DFT results

monoclinic Rb2TlInTe2 in Pm
functional: PET-OMat-S (machine-learned potential)
average volume per atom: 44.3 Å³/atom

TiCu2Al in Fm-3m, +1.5% uniaxial strain along [110]
functional: PBEsol
average volume per atom: 13.3 Å³/atom
experimental value: unstrained TiCu2Al (Fm-3m): volume = 13.66 Å³/atom (diffraction)